As measured, BaFeO2.5 (monoclinic vacancy-ordered perovskite, P21/c) has an ordered moment of 3.8 μB (for Fe, 300 K, neutron powder diffraction). According to r²SCAN+rVV10, Ba<sub>2</sub>Fe<sub>2</sub>O<sub>5</sub> in C2 has a largest atom-resolved magnetic moment of 3.42 Bohr magnetons, a saturation magnetization of 0.00 T and an energy gain of the FM state over the most stable alternative spin configuration of -340 meV per magnetic atom. According to r²SCAN, TcMn<sub>6</sub>Ir<sub>6</sub> in Immm has a largest atom-resolved magnetic moment of 3.55 Bohr magnetons, a saturation magnetization of 0.00 T, a magnitude of the spin polarisation P at the Fermi energy of 0.0 % and an energy gain of the FM state over the most stable alternative spin configuration of -371 meV per magnetic atom. According to r²SCAN+U, Ag2MnOF4 in P4/m has a largest atom-resolved magnetic moment of 2.39 Bohr magnetons, a saturation magnetization of 0.00 T and an energy gain of the FM state over the most stable alternative spin configuration of -95 meV per magnetic atom. According to r²SCAN, UGa2Al in P4/mmm has a largest atom-resolved magnetic moment of 2.25 Bohr magnetons, a saturation magnetization of 0.00 T, a magnitude of the spin polarisation P at the Fermi energy of 0.0 % and an energy gain of the FM state over the most stable alternative spin configuration of -135 meV per magnetic atom. According to r²SCAN+rVV10, SrEu(SO<sub>3</sub>)<sub>2</sub> in Pm (remark: the magnetic order is undecided) has a largest atom-resolved magnetic moment of 6.79 Bohr magnetons, a saturation magnetization of 0.59 T and an energy gain of the FM state over the most stable alternative spin configuration of 0.0 meV per magnetic atom. At the r²SCAN level, Ni<sub>3</sub>Fe<sub>3</sub>Se<sub>5</sub>S<sub>3</sub> in Cm shows a largest atom-resolved magnetic moment of 3.49 Bohr magnetons, a magnitude of the spin polarisation P at the Fermi energy of 67 % and an energy gain of the FM state over the most stable alternative spin configuration of -81 meV per magnetic atom. At the PBEsol level, YCoC in P4<sub>2</sub>/mmc (remark: the magnetic order is undecided) shows a largest atom-resolved magnetic moment of 0.33 Bohr magnetons, a saturation magnetization of 0.09 T, a magnitude of the spin polarisation P at the Fermi energy of 36 % and an energy gain of the FM state over the most stable alternative spin configuration of -2 meV per magnetic atom. According to PBE, AlCrO2 in P2/c has a largest atom-resolved magnetic moment of 2.68 Bohr magnetons, a saturation magnetization of 0.00 T, a magnitude of the spin polarisation P at the Fermi energy of 0.0 % and an energy gain of the FM state over the most stable alternative spin configuration of -351 meV per magnetic atom. At the r²SCAN level, MnAl6 in Cmcm shows a largest atom-resolved magnetic moment of 1.63 Bohr magnetons, a saturation magnetization of 0.00 T, a magnitude of the spin polarisation P at the Fermi energy of 0.0 % and an energy gain of the FM state over the most stable alternative spin configuration of -39 meV per magnetic atom. According to r²SCAN+U, Cu<sub>2</sub>NiF<sub>6</sub> in P2<sub>1</sub>/c has a largest atom-resolved magnetic moment of 1.72 Bohr magnetons, a saturation magnetization of 0.00 T and an energy gain of the FM state over the most stable alternative spin configuration of -22 meV per magnetic atom. At the HSE06+D3 level, LiMnP in P4/nmm shows a largest atom-resolved magnetic moment of 4.09 Bohr magnetons and a saturation magnetization of 0.00 T. According to r²SCAN+rVV10, GaV2Cl7 in R-3 has a largest atom-resolved magnetic moment of 2.43 Bohr magnetons, a saturation magnetization of 0.00 T and an energy gain of the FM state over the most stable alternative spin configuration of -72 meV per magnetic atom. At the r²SCAN+U level, PuVO<sub>3</sub> in Pnma (remark: the magnetic order is undecided) shows a largest atom-resolved magnetic moment of 4.35 Bohr magnetons, a saturation magnetization of 0.00 T and an energy gain of the FM state over the most stable alternative spin configuration of -7 meV per magnetic atom. At the r²SCAN level, Ni<sub>6</sub>SnTeSe in I4mm (remark: the magnetic order is undecided) shows a largest atom-resolved magnetic moment of 0.24 Bohr magnetons, a saturation magnetization of 0.02 T, a magnitude of the spin polarisation P at the Fermi energy of 18 % and an energy gain of the FM state over the most stable alternative spin configuration of 0.0 meV per magnetic atom. At the r²SCAN+U+rVV10 level, LiMnRuBr<sub>6</sub> in P312 shows a largest atom-resolved magnetic moment of 4.53 Bohr magnetons, a saturation magnetization of 0.20 T and an energy gain of the FM state over the most stable alternative spin configuration of 2 meV per magnetic atom. As measured, GdBO3 (C2/c) has a saturation moment per atom of 1.32 μB (powder, 2 K, magnetisation saturated in 9 T). At the r²SCAN level, GdBO3 in P21/c shows a largest atom-resolved magnetic moment of 6.87 Bohr magnetons, a saturation magnetization of 0.00 T and an energy gain of the FM state over the most stable alternative spin configuration of -1 meV per magnetic atom. According to PBE, RbBaUTe<sub>3</sub> in C2/m has a largest atom-resolved magnetic moment of 2.78 Bohr magnetons, a saturation magnetization of 0.00 T and an energy gain of the FM state over the most stable alternative spin configuration of -5 meV per magnetic atom. According to r²SCAN+rVV10, Fe<sub>2</sub>(NH<sub>3</sub>)<sub>2</sub>O<sub>3</sub> in P-1 has a largest atom-resolved magnetic moment of 3.41 Bohr magnetons, a saturation magnetization of 0.00 T and an energy gain of the FM state over the most stable alternative spin configuration of -446 meV per magnetic atom. According to PBE, Na<sub>2</sub>CrSe<sub>2</sub> in Cmc2<sub>1</sub> has a largest atom-resolved magnetic moment of 3.38 Bohr magnetons, a saturation magnetization of 0.00 T and an energy gain of the FM state over the most stable alternative spin configuration of -11 meV per magnetic atom. Measurements on Fe3GeTe2 (P63/mmc) find an ordered moment of 1.625 μB (for Fe, saturation moment per Fe at 0 K) and a saturation moment per atom of 0.7391 μB (2 K, vibrating-sample magnetometry). At the r²SCAN+rVV10 level, Fe<sub>3</sub>GeTe<sub>2</sub> in P6<sub>3</sub>/mmc shows a largest atom-resolved magnetic moment of 2.77 Bohr magnetons, a saturation magnetization of 0.69 T, a magnitude of the spin polarisation P at the Fermi energy of 36 % and an energy gain of the FM state over the most stable alternative spin configuration of 6 meV per magnetic atom. At the r²SCAN+rVV10 level, Rb2CuCl4 in P21/c shows a largest atom-resolved magnetic moment of 0.58 Bohr magnetons, a saturation magnetization of 0.06 T and an energy gain of the FM state over the most stable alternative spin configuration of 0.0 meV per magnetic atom. According to r²SCAN, LiScCo<sub>4</sub> in F-43m has a largest atom-resolved magnetic moment of 1.80 Bohr magnetons, a saturation magnetization of 0.86 T, a magnitude of the spin polarisation P at the Fermi energy of 60 % and an energy gain of the FM state over the most stable alternative spin configuration of 142 meV per magnetic atom. According to r²SCAN+rVV10, Sr<sub>2</sub>VO<sub>3</sub>Cl in P4/nmm has a largest atom-resolved magnetic moment of 1.45 Bohr magnetons, a saturation magnetization of 0.00 T, a magnitude of the spin polarisation P at the Fermi energy of 0.0 % and an energy gain of the FM state over the most stable alternative spin configuration of -1 meV per magnetic atom. According to r²SCAN, Ti<sub>2</sub>NbFe<sub>3</sub>C in I4<sub>1</sub>/amd has a largest atom-resolved magnetic moment of 2.53 Bohr magnetons, a saturation magnetization of 0.66 T, a magnitude of the spin polarisation P at the Fermi energy of 4 % and an energy gain of the FM state over the most stable alternative spin configuration of 184 meV per magnetic atom. According to r²SCAN+rVV10, CrRhO<sub>3</sub> in R3c has a largest atom-resolved magnetic moment of 2.38 Bohr magnetons, a saturation magnetization of 0.70 T and an energy gain of the FM state over the most stable alternative spin configuration of 5.1 meV per magnetic atom. According to r²SCAN+U+rVV10, VIBr<sub>2</sub> in P-1 (remark: the magnetic order is undecided) has a largest atom-resolved magnetic moment of 1.88 Bohr magnetons, a saturation magnetization of 0.19 T and an energy gain of the FM state over the most stable alternative spin configuration of 0.0 meV per magnetic atom. According to r²SCAN+U, CrLi2SiO4 in P-42c has a largest atom-resolved magnetic moment of 2.92 Bohr magnetons, a saturation magnetization of 0.00 T and an energy gain of the FM state over the most stable alternative spin configuration of -343 meV per magnetic atom. According to r²SCAN+U, K<sub>2</sub>NiPdF<sub>6</sub> in I4/m has a largest atom-resolved magnetic moment of 1.69 Bohr magnetons and a saturation magnetization of 0.00 T. At the r²SCAN+U level, MnCr<sub>2</sub>O<sub>8</sub> in Pnnm shows a largest atom-resolved magnetic moment of 2.55 Bohr magnetons, a saturation magnetization of 0.00 T and an energy gain of the FM state over the most stable alternative spin configuration of -10 meV per magnetic atom. According to r²SCAN, Mn2NbN3 in Cmc21 has a largest atom-resolved magnetic moment of 3.68 Bohr magnetons, a saturation magnetization of 0.00 T and an energy gain of the FM state over the most stable alternative spin configuration of -250 meV per magnetic atom. According to r²SCAN, CuPtF6 in P-1 (remark: the magnetic order is undecided) has a largest atom-resolved magnetic moment of 0.77 Bohr magnetons, a saturation magnetization of 0.12 T and an energy gain of the FM state over the most stable alternative spin configuration of 1 meV per magnetic atom. Measurements on EuMoO3 (perovskite, Pm-3m) find a saturation moment per atom of 1.36 μB (film, in a saturating field, SQUID magnetometry). At the PBE level, EuMoO3 in Pm-3m shows a largest atom-resolved magnetic moment of 6.73 Bohr magnetons, a saturation magnetization of 0.00 T, a magnitude of the spin polarisation P at the Fermi energy of 0.0 % and an energy gain of the FM state over the most stable alternative spin configuration of -1 meV per magnetic atom.